DFT results

| Crystal | Space group | System | Method | Remark | Result | experimental value |
|---|---|---|---|---|---|---|
| Cs₂SrH₄ | I4/mmm, No. 139 | - | TPSS | - | computed band gap 3.23 eV | - |
| KBeSb | P63/mmc | - | PET-OMAD-S+D3(BJ) (machine-learned potential) | - | lowest optical phonon at the zone centre (negative if imaginary) 55.52 cm⁻¹ | - |
| Ge₃C | P3̄m1, No. 164 | - | GGA-PBEsol | - | density of states within about 0.2 eV of the Fermi level 0.127 states/eV per atom; shear modulus (Hill average) 47.69 GPa; Young's modulus (Hill average) 119.5 GPa; elastic constant C11 127.2 GPa; elastic constant C12 49.79 GPa; elastic constant C13 39.60 GPa | - |
| Ba₂LaFeO₆ | Fm3̄m, No. 225 | fixed Ba₂ScFeO₆ cell | SevenNet-0 (machine-learned potential) | - | lowest optical phonon at the zone centre (negative if imaginary) -33.68 cm⁻¹ | - |
| Ni₂Au | Fd3̄m, No. 227 | - | r2SCAN+rVV10 | - | density of states within about 0.2 eV of the Fermi level 0.886 states/eV per atom | - |
| Na₂HgBi | Cmcm, No. 63 | fixed Na₂AuBi cell | HSE | - | computed band gap 0.00 eV | - |
| Ga₄NP₂As | Cm, No. 8 | (001) in-plane biaxial strain of -1.2% | HSE | - | computed band gap 0.42 eV | - |
| Cd4Zn3Te7 | R3m | - | HSE | - | computed band gap 1.62 eV | - |
| Ba₂NBr | R3̄m, No. 166 | - | GGA-PBEsol | - | volume 28.2 Å³ per atom | - |
| ZrWIr₆ | P6̄m2, No. 187 | - | GGA-PBEsol | - | bulk modulus 339 GPa | - |
| Y6In3PN2 | C2/m | - | PET-OMat-S (machine-learned potential) | - | shear modulus (Hill average) 43.92 GPa; Young's modulus (Hill average) 109.1 GPa; Poisson's ratio (Hill average) 0.242; longitudinal speed of sound in a polycrystal 4.777 km/s; transverse speed of sound in a polycrystal 2.787 km/s; elastic Debye temperature 323.9 K | - |
| zinc-blende AlAs | F4̄3m, No. 216 | (110) in-plane biaxial strain of -0.75% | TM | - | volume 22.4 Å³ per atom | unstrained AlAs (F-43m): volume = 22.67 Å³/atom (diffraction) |
| HfMnPdRh | F4̄3m, No. 216 | - | GGA-PBEsol | doubtful: the cell is unstable against strain in DFT | elastic constant C11 125.2 GPa; elastic constant C12 196.6 GPa; elastic constant C44 80.45 GPa | - |
| RuPt | P4/mmm | on the lattice of FePt | r²SCAN | - | mean distance to the nearest neighbour 2.684 Å; mean distance from the Ru site to its 12 nearest neighbours 2.700 Å | - |
| CrMo3Ru2 | R-3m | -2.4% biaxial strain in the (11-20) plane | PBEsol+DMFT | - | largest lasting moment of a d shell in the paramagnet 0.187 μB; largest instantaneous moment of a d shell 1.899 μB; mass enhancement of the quasiparticles 1.190 | - |
| CsK₄CuO₂S | P4/mmm, No. 123 | - | r²SCAN | - | computed band gap 1.52 eV | - |